DFT results

Crystal, Symmetry, System, experimental value, Functional, Remark, Result
orthorhombic ordered Hf0.25Zr0.75Se2, Pmmm, -, -, PBE, doubtful, density of states within about 0.4 eV of the Fermi level 0.392 states/eV per atom
orthorhombic AuOH, Fddd, -, -, BLYP, -, shear modulus (Hill average) 33.08 GPa; Young's modulus (Hill average) 89.17 GPa
LiAlI4 (lithium aluminum iodide), -, two-dimensional (2D) nanosheet, -, r²SCAN+rVV10, -, electron affinity 4.2 eV
rock-salt erbium monoantimonide, -, "+2% biaxial strain in the (111) plane, other dimensions held", -, PBE, -, mean distance to the nearest neighbour 3.164 Å; shortest distance from Sb to its first shell of neighbours 3.164 Å; longest distance from Sb to its first shell of neighbours 3.164 Å
monoclinic ordered Ge0.5Si0.5O2, P21, -, -, mBJ, -, calculated smallest direct gap 6.381 eV
rhombohedral VBiAl2O6 (vanadium bismuth aluminum oxide), R3, on the lattice of ScBiAl2O6, -, PBE, -, mean distance to the nearest neighbour 1.964 Å; mean distance from the V site to its 6 nearest neighbours 2.088 Å
CoAgCuAl, I-4m2, +1% biaxial strain in the (001) plane, -, PBEsol, -, net magnetic moment 0.0 μB/atom
rutile germanium(IV) oxide, P42/mnm, +2% biaxial strain in the (100) plane, "unstrained GeO2 (rutile, P42/mnm): band gap = 4.68 eV (10 K, optical absorption)", GW (G0W0 from PBE), -, calculated smallest direct gap 2.566 eV